{"compound": "monoclinic scandium tantalate", "space_group": "C2/m", "system": "temperature: 300", "method": "Boltzmann equation in PET-OMAD, on a structure that the potential relaxed and DFT didn't", "average lattice thermal conductivity at 300 K from the Boltzmann transport equation with a machine-learned potential [W m-1 K-1]": 9.05, "lattice thermal conductivity along the most conductive direction at 300 K from the Boltzmann transport equation with a machine-learned potential [W m-1 K-1]": 13.96, "κ_L along the lowest-κ direction at 300 K (MLIP, BTE) [W m-1 K-1]": 5.90, "κ_L anisotropy (max/min) at 300 K from the phonon BTE with an ML potential": 2.37, "isotopically pure mean κ_L at 300 K (MLIP, BTE) [W m-1 K-1]": 9.06, "phonon ⟨Γ/ω⟩ at 300 K (MLIP, BTE) [%]": 2.0}
{"compound": "delafossite CuRhO2", "space_group": "R-3m", "system": "temperature: 300, grain: 20", "method": "Boltzmann equation in PET-MAD, on a structure that the potential relaxed and DFT didn't", "average lattice thermal conductivity at 300 K from the Boltzmann transport equation with a machine-learned potential [W m-1 K-1]": 50.04, "lattice thermal conductivity along the most conductive direction at 300 K from the Boltzmann transport equation with a machine-learned potential [W m-1 K-1]": 51.76, "κ_L along the lowest-κ direction at 300 K (MLIP, BTE) [W m-1 K-1]": 49.19, "κ_L anisotropy (max/min) at 300 K from the phonon BTE with an ML potential": 1.05, "isotopically pure mean κ_L at 300 K (MLIP, BTE) [W m-1 K-1]": 51.13, "phonon ⟨Γ/ω⟩ at 300 K (MLIP, BTE) [%]": 2.1}
{"compound": "K3RhCl6", "space_group": "R-3", "system": "temperature: 300", "method": "Boltzmann equation in PET-MAD, on a structure that the potential relaxed and DFT didn't", "average lattice thermal conductivity at 300 K from the Boltzmann transport equation with a machine-learned potential [W m-1 K-1]": 0.47, "lattice thermal conductivity along the most conductive direction at 300 K from the Boltzmann transport equation with a machine-learned potential [W m-1 K-1]": 0.51, "κ_L along the lowest-κ direction at 300 K (MLIP, BTE) [W m-1 K-1]": 0.45, "κ_L anisotropy (max/min) at 300 K from the phonon BTE with an ML potential": 1.13, "isotopically pure mean κ_L at 300 K (MLIP, BTE) [W m-1 K-1]": 0.47, "phonon ⟨Γ/ω⟩ at 300 K (MLIP, BTE) [%]": 7.2}
{"compound": "orthorhombic PbLa2O5", "space_group": "Imm2", "system": "temperature: 300", "method": "Boltzmann equation in PET-MAD, on a structure that the potential relaxed and DFT didn't", "average lattice thermal conductivity at 300 K from the Boltzmann transport equation with a machine-learned potential [W m-1 K-1]": 3.87, "lattice thermal conductivity along the most conductive direction at 300 K from the Boltzmann transport equation with a machine-learned potential [W m-1 K-1]": 4.66, "κ_L along the lowest-κ direction at 300 K (MLIP, BTE) [W m-1 K-1]": 3.40, "κ_L anisotropy (max/min) at 300 K from the phonon BTE with an ML potential": 1.37, "isotopically pure mean κ_L at 300 K (MLIP, BTE) [W m-1 K-1]": 3.88, "phonon ⟨Γ/ω⟩ at 300 K (MLIP, BTE) [%]": 3.9}
{"compound": "monoclinic Rb3GaS3", "space_group": "C2/m", "system": "temperature: 300", "method": "Boltzmann equation in PET-MAD, on a structure that the potential relaxed and DFT didn't", "average lattice thermal conductivity at 300 K from the Boltzmann transport equation with a machine-learned potential [W m-1 K-1]": 0.76, "lattice thermal conductivity along the most conductive direction at 300 K from the Boltzmann transport equation with a machine-learned potential [W m-1 K-1]": 0.95, "κ_L along the lowest-κ direction at 300 K (MLIP, BTE) [W m-1 K-1]": 0.60, "κ_L anisotropy (max/min) at 300 K from the phonon BTE with an ML potential": 1.59, "isotopically pure mean κ_L at 300 K (MLIP, BTE) [W m-1 K-1]": 0.77, "phonon ⟨Γ/ω⟩ at 300 K (MLIP, BTE) [%]": 5.0}
{"compound": "rhombohedral Li2BeBrCl3", "space_group": "R-3", "system": "temperature: 300", "method": "Boltzmann equation in PET-MAD, on a structure that the potential relaxed and DFT didn't", "average lattice thermal conductivity at 300 K from the Boltzmann transport equation with a machine-learned potential [W m-1 K-1]": 0.48, "lattice thermal conductivity along the most conductive direction at 300 K from the Boltzmann transport equation with a machine-learned potential [W m-1 K-1]": 0.68, "κ_L along the lowest-κ direction at 300 K (MLIP, BTE) [W m-1 K-1]": 0.38, "κ_L anisotropy (max/min) at 300 K from the phonon BTE with an ML potential": 1.77, "isotopically pure mean κ_L at 300 K (MLIP, BTE) [W m-1 K-1]": 0.49, "phonon ⟨Γ/ω⟩ at 300 K (MLIP, BTE) [%]": 6.2}
{"compound": "tetragonal Li2BePCl", "space_group": "P4/nmm", "system": "temperature: 300", "method": "Boltzmann equation in PET-MAD, on a structure that the potential relaxed and DFT didn't", "average lattice thermal conductivity at 300 K from the Boltzmann transport equation with a machine-learned potential [W m-1 K-1]": 2.54, "lattice thermal conductivity along the most conductive direction at 300 K from the Boltzmann transport equation with a machine-learned potential [W m-1 K-1]": 3.25, "κ_L along the lowest-κ direction at 300 K (MLIP, BTE) [W m-1 K-1]": 1.13, "κ_L anisotropy (max/min) at 300 K from the phonon BTE with an ML potential": 2.88, "isotopically pure mean κ_L at 300 K (MLIP, BTE) [W m-1 K-1]": 2.57, "phonon ⟨Γ/ω⟩ at 300 K (MLIP, BTE) [%]": 7.6}
{"compound": "YbBr2", "space_group": "Pbcn", "system": "temperature: 300", "method": "Boltzmann equation in PET-OMat, on a structure that the potential relaxed and DFT didn't", "average lattice thermal conductivity at 300 K from the Boltzmann transport equation with a machine-learned potential [W m-1 K-1]": 0.35, "lattice thermal conductivity along the most conductive direction at 300 K from the Boltzmann transport equation with a machine-learned potential [W m-1 K-1]": 0.43, "κ_L along the lowest-κ direction at 300 K (MLIP, BTE) [W m-1 K-1]": 0.26, "κ_L anisotropy (max/min) at 300 K from the phonon BTE with an ML potential": 1.70, "isotopically pure mean κ_L at 300 K (MLIP, BTE) [W m-1 K-1]": 0.36, "phonon ⟨Γ/ω⟩ at 300 K (MLIP, BTE) [%]": 7.2}
{"compound": "2H delafossite silver cobalt oxide", "system": "temperature: 300", "method": "Boltzmann equation in PET-MAD, on a structure that the potential relaxed and DFT didn't", "average lattice thermal conductivity at 300 K from the Boltzmann transport equation with a machine-learned potential [W m-1 K-1]": 75.87, "lattice thermal conductivity along the most conductive direction at 300 K from the Boltzmann transport equation with a machine-learned potential [W m-1 K-1]": 97.31, "κ_L along the lowest-κ direction at 300 K (MLIP, BTE) [W m-1 K-1]": 33, "κ_L anisotropy (max/min) at 300 K from the phonon BTE with an ML potential": 2.95, "isotopically pure mean κ_L at 300 K (MLIP, BTE) [W m-1 K-1]": 77.08, "phonon ⟨Γ/ω⟩ at 300 K (MLIP, BTE) [%]": 0.4}
{"compound": "orthorhombic Cd2PtO4", "space_group": "Cmmm", "system": "temperature: 300", "method": "Boltzmann equation in PET-OMAD, on a structure that the potential relaxed and DFT didn't", "average lattice thermal conductivity at 300 K from the Boltzmann transport equation with a machine-learned potential [W m-1 K-1]": 8.09, "lattice thermal conductivity along the most conductive direction at 300 K from the Boltzmann transport equation with a machine-learned potential [W m-1 K-1]": 12.47, "κ_L along the lowest-κ direction at 300 K (MLIP, BTE) [W m-1 K-1]": 5.90, "κ_L anisotropy (max/min) at 300 K from the phonon BTE with an ML potential": 2.11, "isotopically pure mean κ_L at 300 K (MLIP, BTE) [W m-1 K-1]": 8.18, "phonon ⟨Γ/ω⟩ at 300 K (MLIP, BTE) [%]": 3.2}
{"compound": "Bi2Ga2Te5", "space_group": "P-3m1", "system": "temperature: 300", "method": "Boltzmann equation in PET-MAD (on a structure that the potential relaxed and DFT didn't)", "average lattice thermal conductivity at 300 K from the Boltzmann transport equation with a machine-learned potential [W m-1 K-1]": 2.80, "lattice thermal conductivity along the most conductive direction at 300 K from the Boltzmann transport equation with a machine-learned potential [W m-1 K-1]": 4.20, "κ_L along the lowest-κ direction at 300 K (MLIP, BTE) [W m-1 K-1]": 0.20, "κ_L anisotropy (max/min) at 300 K from the phonon BTE with an ML potential": 27.79, "isotopically pure mean κ_L at 300 K (MLIP, BTE) [W m-1 K-1]": 2.90, "phonon ⟨Γ/ω⟩ at 300 K (MLIP, BTE) [%]": 1.7}
{"compound": "triclinic Li5PS4Br2", "space_group": "P1", "system": "temperature: 300", "method": "Boltzmann equation in PET-MAD, on a structure that the potential relaxed and DFT didn't", "average lattice thermal conductivity at 300 K from the Boltzmann transport equation with a machine-learned potential [W m-1 K-1]": 1.49, "lattice thermal conductivity along the most conductive direction at 300 K from the Boltzmann transport equation with a machine-learned potential [W m-1 K-1]": 1.67, "κ_L along the lowest-κ direction at 300 K (MLIP, BTE) [W m-1 K-1]": 1.33, "κ_L anisotropy (max/min) at 300 K from the phonon BTE with an ML potential": 1.25, "isotopically pure mean κ_L at 300 K (MLIP, BTE) [W m-1 K-1]": 1.50, "phonon ⟨Γ/ω⟩ at 300 K (MLIP, BTE) [%]": 5.1}
{"compound": "rhombohedral Li3Tm5P2S6", "space_group": "R3m", "system": "temperature: 300", "method": "Boltzmann equation in PET-OMat, on a structure that the potential relaxed and DFT didn't", "average lattice thermal conductivity at 300 K from the Boltzmann transport equation with a machine-learned potential [W m-1 K-1]": 4.96, "lattice thermal conductivity along the most conductive direction at 300 K from the Boltzmann transport equation with a machine-learned potential [W m-1 K-1]": 6.52, "κ_L along the lowest-κ direction at 300 K (MLIP, BTE) [W m-1 K-1]": 1.84, "κ_L anisotropy (max/min) at 300 K from the phonon BTE with an ML potential": 3.54, "isotopically pure mean κ_L at 300 K (MLIP, BTE) [W m-1 K-1]": 4.98, "phonon ⟨Γ/ω⟩ at 300 K (MLIP, BTE) [%]": 2.2}
{"compound": "LaThN2Cl", "space_group": "P3m1", "system": "temperature: 300", "method": "Boltzmann equation in PET-MAD, on a structure that the potential relaxed and DFT didn't", "average lattice thermal conductivity at 300 K from the Boltzmann transport equation with a machine-learned potential [W m-1 K-1]": 7.70, "lattice thermal conductivity along the most conductive direction at 300 K from the Boltzmann transport equation with a machine-learned potential [W m-1 K-1]": 10.60, "κ_L along the lowest-κ direction at 300 K (MLIP, BTE) [W m-1 K-1]": 1.91, "κ_L anisotropy (max/min) at 300 K from the phonon BTE with an ML potential": 5.55, "isotopically pure mean κ_L at 300 K (MLIP, BTE) [W m-1 K-1]": 7.74, "phonon ⟨Γ/ω⟩ at 300 K (MLIP, BTE) [%]": 1.5}
{"compound": "rhombohedral Cs3BiSe4", "space_group": "R3c", "system": "temperature: 300", "method": "Boltzmann equation in PET-MAD, on a structure that the potential relaxed and DFT didn't", "average lattice thermal conductivity at 300 K from the Boltzmann transport equation with a machine-learned potential [W m-1 K-1]": 0.23, "lattice thermal conductivity along the most conductive direction at 300 K from the Boltzmann transport equation with a machine-learned potential [W m-1 K-1]": 0.24, "κ_L along the lowest-κ direction at 300 K (MLIP, BTE) [W m-1 K-1]": 0.22, "κ_L anisotropy (max/min) at 300 K from the phonon BTE with an ML potential": 1.07, "isotopically pure mean κ_L at 300 K (MLIP, BTE) [W m-1 K-1]": 0.23, "phonon ⟨Γ/ω⟩ at 300 K (MLIP, BTE) [%]": 7.1}
{"compound": "trigonal Na2ThP2", "space_group": "P-3m1", "system": "temperature: 300", "method": "Boltzmann equation in PET-MAD, on a structure that the potential relaxed and DFT didn't", "average lattice thermal conductivity at 300 K from the Boltzmann transport equation with a machine-learned potential [W m-1 K-1]": 4.71, "lattice thermal conductivity along the most conductive direction at 300 K from the Boltzmann transport equation with a machine-learned potential [W m-1 K-1]": 5.90, "κ_L along the lowest-κ direction at 300 K (MLIP, BTE) [W m-1 K-1]": 2.33, "κ_L anisotropy (max/min) at 300 K from the phonon BTE with an ML potential": 2.53, "isotopically pure mean κ_L at 300 K (MLIP, BTE) [W m-1 K-1]": 4.71, "phonon ⟨Γ/ω⟩ at 300 K (MLIP, BTE) [%]": 1.3}
{"compound": "monoclinic scandium niobate", "space_group": "C2/m", "system": "temperature: 300", "method": "Boltzmann equation in PET-OMAD, on a structure that the potential relaxed and DFT didn't", "average lattice thermal conductivity at 300 K from the Boltzmann transport equation with a machine-learned potential [W m-1 K-1]": 7.94, "lattice thermal conductivity along the most conductive direction at 300 K from the Boltzmann transport equation with a machine-learned potential [W m-1 K-1]": 11.95, "κ_L along the lowest-κ direction at 300 K (MLIP, BTE) [W m-1 K-1]": 5.49, "κ_L anisotropy (max/min) at 300 K from the phonon BTE with an ML potential": 2.18, "isotopically pure mean κ_L at 300 K (MLIP, BTE) [W m-1 K-1]": 7.94, "phonon ⟨Γ/ω⟩ at 300 K (MLIP, BTE) [%]": 2.4}
{"compound": "rhombohedral SrPtF6", "space_group": "R-3", "system": "temperature: 300", "method": "Boltzmann equation in PET-MAD, on a structure that the potential relaxed and DFT didn't", "average lattice thermal conductivity at 300 K from the Boltzmann transport equation with a machine-learned potential [W m-1 K-1]": 1.92, "lattice thermal conductivity along the most conductive direction at 300 K from the Boltzmann transport equation with a machine-learned potential [W m-1 K-1]": 2.46, "κ_L along the lowest-κ direction at 300 K (MLIP, BTE) [W m-1 K-1]": 1.64, "κ_L anisotropy (max/min) at 300 K from the phonon BTE with an ML potential": 1.50, "isotopically pure mean κ_L at 300 K (MLIP, BTE) [W m-1 K-1]": 1.92, "phonon ⟨Γ/ω⟩ at 300 K (MLIP, BTE) [%]": 3.3}
{"compound": "tetragonal ErOI", "space_group": "P4/nmm", "system": "temperature: 300", "method": "Boltzmann equation in PET-OMat, on a structure that the potential relaxed and DFT didn't", "average lattice thermal conductivity at 300 K from the Boltzmann transport equation with a machine-learned potential [W m-1 K-1]": 4.31, "lattice thermal conductivity along the most conductive direction at 300 K from the Boltzmann transport equation with a machine-learned potential [W m-1 K-1]": 6.38, "κ_L along the lowest-κ direction at 300 K (MLIP, BTE) [W m-1 K-1]": 0.17, "κ_L anisotropy (max/min) at 300 K from the phonon BTE with an ML potential": 36.94, "isotopically pure mean κ_L at 300 K (MLIP, BTE) [W m-1 K-1]": 4.32, "phonon ⟨Γ/ω⟩ at 300 K (MLIP, BTE) [%]": 2.6}
{"compound": "tetragonal zinc diarsenide", "space_group": "I4_122", "system": "temperature: 300", "method": "Boltzmann equation in PET-MAD, on a structure that the potential relaxed and DFT didn't", "average lattice thermal conductivity at 300 K from the Boltzmann transport equation with a machine-learned potential [W m-1 K-1]": 4.10, "lattice thermal conductivity along the most conductive direction at 300 K from the Boltzmann transport equation with a machine-learned potential [W m-1 K-1]": 5.62, "κ_L along the lowest-κ direction at 300 K (MLIP, BTE) [W m-1 K-1]": 3.34, "κ_L anisotropy (max/min) at 300 K from the phonon BTE with an ML potential": 1.69, "isotopically pure mean κ_L at 300 K (MLIP, BTE) [W m-1 K-1]": 4.14, "phonon ⟨Γ/ω⟩ at 300 K (MLIP, BTE) [%]": 2.1}
{"compound": "rhombohedral NaGaGeP2", "space_group": "R3m", "system": "temperature: 300", "method": "Boltzmann equation in PET-MAD, on a structure that the potential relaxed and DFT didn't", "average lattice thermal conductivity at 300 K from the Boltzmann transport equation with a machine-learned potential [W m-1 K-1]": 5.95, "lattice thermal conductivity along the most conductive direction at 300 K from the Boltzmann transport equation with a machine-learned potential [W m-1 K-1]": 7.80, "κ_L along the lowest-κ direction at 300 K (MLIP, BTE) [W m-1 K-1]": 2.26, "κ_L anisotropy (max/min) at 300 K from the phonon BTE with an ML potential": 3.45, "isotopically pure mean κ_L at 300 K (MLIP, BTE) [W m-1 K-1]": 6.11, "phonon ⟨Γ/ω⟩ at 300 K (MLIP, BTE) [%]": 1.6}
{"compound": "rhombohedral K2GeTeO6", "space_group": "R3", "system": "temperature: 300", "method": "Boltzmann equation in PET-MAD, on a structure that the potential relaxed and DFT didn't", "average lattice thermal conductivity at 300 K from the Boltzmann transport equation with a machine-learned potential [W m-1 K-1]": 5.32, "lattice thermal conductivity along the most conductive direction at 300 K from the Boltzmann transport equation with a machine-learned potential [W m-1 K-1]": 6.66, "κ_L along the lowest-κ direction at 300 K (MLIP, BTE) [W m-1 K-1]": 2.65, "κ_L anisotropy (max/min) at 300 K from the phonon BTE with an ML potential": 2.51, "isotopically pure mean κ_L at 300 K (MLIP, BTE) [W m-1 K-1]": 5.38, "phonon ⟨Γ/ω⟩ at 300 K (MLIP, BTE) [%]": 1.9}
{"compound": "triclinic K4HfO4", "space_group": "P-1", "system": "temperature: 300", "method": "Boltzmann equation in PET-MAD, on a structure that the potential relaxed and DFT didn't", "average lattice thermal conductivity at 300 K from the Boltzmann transport equation with a machine-learned potential [W m-1 K-1]": 1.38, "lattice thermal conductivity along the most conductive direction at 300 K from the Boltzmann transport equation with a machine-learned potential [W m-1 K-1]": 1.52, "κ_L along the lowest-κ direction at 300 K (MLIP, BTE) [W m-1 K-1]": 1.22, "κ_L anisotropy (max/min) at 300 K from the phonon BTE with an ML potential": 1.24, "isotopically pure mean κ_L at 300 K (MLIP, BTE) [W m-1 K-1]": 1.38, "phonon ⟨Γ/ω⟩ at 300 K (MLIP, BTE) [%]": 5.1}
{"compound": "tetragonal zirconium nitride iodide", "space_group": "P4_2/nmc", "system": "temperature: 300", "method": "Boltzmann equation in PET-MAD, on a structure that the potential relaxed and DFT didn't", "average lattice thermal conductivity at 300 K from the Boltzmann transport equation with a machine-learned potential [W m-1 K-1]": 6.95, "lattice thermal conductivity along the most conductive direction at 300 K from the Boltzmann transport equation with a machine-learned potential [W m-1 K-1]": 10.23, "κ_L along the lowest-κ direction at 300 K (MLIP, BTE) [W m-1 K-1]": 0.37, "κ_L anisotropy (max/min) at 300 K from the phonon BTE with an ML potential": 27.70, "isotopically pure mean κ_L at 300 K (MLIP, BTE) [W m-1 K-1]": 6.99, "phonon ⟨Γ/ω⟩ at 300 K (MLIP, BTE) [%]": 2.2}
{"compound": "CuZnGa2PS3", "space_group": "Pmn21", "system": "temperature: 300", "method": "Boltzmann equation in PET-MAD, on a structure that the potential relaxed and DFT didn't", "average lattice thermal conductivity at 300 K from the Boltzmann transport equation with a machine-learned potential [W m-1 K-1]": 10.91, "lattice thermal conductivity along the most conductive direction at 300 K from the Boltzmann transport equation with a machine-learned potential [W m-1 K-1]": 11.45, "κ_L along the lowest-κ direction at 300 K (MLIP, BTE) [W m-1 K-1]": 10.28, "κ_L anisotropy (max/min) at 300 K from the phonon BTE with an ML potential": 1.11, "isotopically pure mean κ_L at 300 K (MLIP, BTE) [W m-1 K-1]": 11.01, "phonon ⟨Γ/ω⟩ at 300 K (MLIP, BTE) [%]": 2.5}
{"compound": "tetragonal Cs2Ag2ZrTe4", "space_group": "P4_2/mcm", "system": "temperature: 300", "method": "Boltzmann equation in PET-MAD, on a structure that the potential relaxed and DFT didn't", "average lattice thermal conductivity at 300 K from the Boltzmann transport equation with a machine-learned potential [W m-1 K-1]": 0.58, "lattice thermal conductivity along the most conductive direction at 300 K from the Boltzmann transport equation with a machine-learned potential [W m-1 K-1]": 0.66, "κ_L along the lowest-κ direction at 300 K (MLIP, BTE) [W m-1 K-1]": 0.41, "κ_L anisotropy (max/min) at 300 K from the phonon BTE with an ML potential": 1.58, "isotopically pure mean κ_L at 300 K (MLIP, BTE) [W m-1 K-1]": 0.59, "phonon ⟨Γ/ω⟩ at 300 K (MLIP, BTE) [%]": 3.8}
{"compound": "rhombohedral RbBiTe2", "space_group": "R-3m", "system": "temperature: 300", "method": "Boltzmann equation in PET-MAD, on a structure that the potential relaxed and DFT didn't", "average lattice thermal conductivity at 300 K from the Boltzmann transport equation with a machine-learned potential [W m-1 K-1]": 1.26, "lattice thermal conductivity along the most conductive direction at 300 K from the Boltzmann transport equation with a machine-learned potential [W m-1 K-1]": 1.32, "κ_L along the lowest-κ direction at 300 K (MLIP, BTE) [W m-1 K-1]": 1.15, "κ_L anisotropy (max/min) at 300 K from the phonon BTE with an ML potential": 1.15, "isotopically pure mean κ_L at 300 K (MLIP, BTE) [W m-1 K-1]": 1.27, "phonon ⟨Γ/ω⟩ at 300 K (MLIP, BTE) [%]": 4.7}
{"compound": "monoclinic LuRh3O6", "space_group": "C2/m", "system": "temperature: 300", "method": "Boltzmann equation in PET-MAD, on a structure that the potential relaxed and DFT didn't", "average lattice thermal conductivity at 300 K from the Boltzmann transport equation with a machine-learned potential [W m-1 K-1]": 18.69, "lattice thermal conductivity along the most conductive direction at 300 K from the Boltzmann transport equation with a machine-learned potential [W m-1 K-1]": 27.98, "κ_L along the lowest-κ direction at 300 K (MLIP, BTE) [W m-1 K-1]": 6.88, "κ_L anisotropy (max/min) at 300 K from the phonon BTE with an ML potential": 4.06, "isotopically pure mean κ_L at 300 K (MLIP, BTE) [W m-1 K-1]": 18.70, "phonon ⟨Γ/ω⟩ at 300 K (MLIP, BTE) [%]": 0.9}
{"compound": "orthorhombic actinium bromide", "space_group": "Cmcm", "system": "temperature: 300", "method": "Boltzmann equation in PET-MAD, on a structure that the potential relaxed and DFT didn't", "average lattice thermal conductivity at 300 K from the Boltzmann transport equation with a machine-learned potential [W m-1 K-1]": 0.73, "lattice thermal conductivity along the most conductive direction at 300 K from the Boltzmann transport equation with a machine-learned potential [W m-1 K-1]": 0.90, "κ_L along the lowest-κ direction at 300 K (MLIP, BTE) [W m-1 K-1]": 0.51, "κ_L anisotropy (max/min) at 300 K from the phonon BTE with an ML potential": 1.78, "isotopically pure mean κ_L at 300 K (MLIP, BTE) [W m-1 K-1]": 0.73, "phonon ⟨Γ/ω⟩ at 300 K (MLIP, BTE) [%]": 5.5}
{"compound": "monoclinic MgNb2O4", "space_group": "Pm", "system": "temperature: 300, grain: 20", "method": "Boltzmann equation in PET-MAD, on a structure that the potential relaxed and DFT didn't", "average lattice thermal conductivity at 300 K from the Boltzmann transport equation with a machine-learned potential [W m-1 K-1]": 26.77, "lattice thermal conductivity along the most conductive direction at 300 K from the Boltzmann transport equation with a machine-learned potential [W m-1 K-1]": 40.37, "κ_L along the lowest-κ direction at 300 K (MLIP, BTE) [W m-1 K-1]": 8.83, "κ_L anisotropy (max/min) at 300 K from the phonon BTE with an ML potential": 4.57, "isotopically pure mean κ_L at 300 K (MLIP, BTE) [W m-1 K-1]": 27.11, "phonon ⟨Γ/ω⟩ at 300 K (MLIP, BTE) [%]": 0.7}
{"compound": "tetragonal aluminum tantalate", "space_group": "I4_1md", "system": "temperature: 300, grain: 20", "method": "Boltzmann equation in PET-MAD, on a structure that the potential relaxed and DFT didn't", "average lattice thermal conductivity at 300 K from the Boltzmann transport equation with a machine-learned potential [W m-1 K-1]": 12.11, "lattice thermal conductivity along the most conductive direction at 300 K from the Boltzmann transport equation with a machine-learned potential [W m-1 K-1]": 14.33, "κ_L along the lowest-κ direction at 300 K (MLIP, BTE) [W m-1 K-1]": 10.99, "κ_L anisotropy (max/min) at 300 K from the phonon BTE with an ML potential": 1.30, "isotopically pure mean κ_L at 300 K (MLIP, BTE) [W m-1 K-1]": 12.11, "phonon ⟨Γ/ω⟩ at 300 K (MLIP, BTE) [%]": 1.8, "experiment": "AlTaO4 (C2/m): thermal conductivity = 3.9 W/(m K) (polycrystal, 94.5% dense, 298 K, laser flash with DSC heat capacity)"}
{"compound": "TiFeOsSi", "space_group": "P4/nmm", "system": "temperature: 300", "method": "Boltzmann equation in PET-OMat (on a structure that the potential relaxed and DFT didn't)", "average lattice thermal conductivity at 300 K from the Boltzmann transport equation with a machine-learned potential [W m-1 K-1]": 17.39}